Calculated properties

Compound; Symmetry; System; Method; Result; measured
trigonal Al15SnSe12S4; P3m1; -; rev-vdW-DF2; "calculated widest gap near the Fermi level 1.109 eV; calculated gap between filled and empty levels 0.000 eV"; -
hexagonal hafnium silicate (HfSiO4); P6_3mc; indium-on-hafnium substitution, doped with 16.7% indium; PBE; "calculated widest gap near the Fermi level 4.265 eV; calculated gap between filled and empty levels 0.000 eV"; undoped HfSiO4 (amorphous): band gap = 6.0 eV
trigonal TiSiC2; P3m1; indium-on-titanium substitution (site 2 of 3), site fraction 1/9; PBE; "calculated widest gap near the Fermi level 1.121 eV; calculated gap between filled and empty levels 0.000 eV"; -
tetragonal CuZn2AlSe4; I-42m; lead-on-aluminum substitution, site fraction 1/4; PBEsol+D3(BJ); "calculated widest gap near the Fermi level 0.327 eV; calculated gap between filled and empty levels 0.000 eV"; -
monoclinic CdZnAl4O8; Cm; neutral aluminum vacancy defect (site 2 of 4), calculated in a cell of 28 atoms; HSE06+D3(BJ); "calculated widest gap near the Fermi level 2.335 eV; calculated gap between filled and empty levels 0.000 eV; net spin moment of the cell 2.998 μB; largest spin moment on one atom 0.480 μB"; -
Sn3PtSe8; P-3m1; neutral Se vacancy (site 4 of 4), 36-atom cell; HSEsol; "calculated widest gap near the Fermi level 0.621 eV; calculated gap between filled and empty levels 0.621 eV"; -
GaAlN2; Pmn21; -; PBEsol; "calculated widest gap near the Fermi level 2.895 eV; calculated gap between filled and empty levels 2.895 eV"; -
orthorhombic HfZr2TiO8; Cmmm; -; PBEsol; "calculated widest gap near the Fermi level 2.569 eV; calculated gap between filled and empty levels 2.569 eV"; -
monoclinic Ge2Si; Cm; -; PBE; "calculated widest gap near the Fermi level 0.481 eV; calculated gap between filled and empty levels 0.481 eV"; -
trigonal ordered MoS1.5Se0.5; P3m1; neutral sulfur-on-selenium antisite defect, calculated in a cell of 24 atoms; HSE06@PBE; "calculated widest gap near the Fermi level 1.244 eV; calculated gap between filled and empty levels 1.244 eV"; MoS1.5Se0.5 (alloy, P63/mmc): optical gap = 1.79 eV (1 layer, photoluminescence)
trigonal WMoS2Te2; P3m1; -; HSE06@PBE; "calculated widest gap near the Fermi level 0.936 eV; calculated gap between filled and empty levels 0.936 eV"; -
rhombohedral Ba2LaSbO6; R-3; phosphorus-on-oxygen substitution, site fraction 1/24; r²SCAN+D3(BJ)-ATM; "calculated widest gap near the Fermi level 2.275 eV; calculated gap between filled and empty levels 0.781 eV"; -
bismuth telluride (Bi2Te3); -; silicon-on-bismuth substitution in a sheet, doped with 7.14% silicon; HSE06; "calculated widest gap near the Fermi level 0.520 eV; calculated gap between filled and empty levels 0.473 eV; net spin moment of the cell 1 μB; largest spin moment on one atom 0.163 μB"; -
monoclinic ordered Ga0.25Al0.75N; Pm; -; HSE06@PBE; "calculated widest gap near the Fermi level 4.713 eV; calculated gap between filled and empty levels 4.713 eV"; Ga0.25Al0.75N (alloy, wurtzite, P63mc): band gap = 5.25 eV (film, 300 K, deep-UV photoluminescence)
rhombohedral ordered MgS0.5Se0.5; R3m; neutral magnesium vacancy defect (next to 1 S and 3 Se), calculated in a cell of 32 atoms; PBE; "calculated widest gap near the Fermi level 1.969 eV; calculated gap between filled and empty levels 0.240 eV"; -
Y2ScIn3N6; C2; -; HSE06; "calculated widest gap near the Fermi level 2.446 eV; calculated gap between filled and empty levels 2.446 eV"; -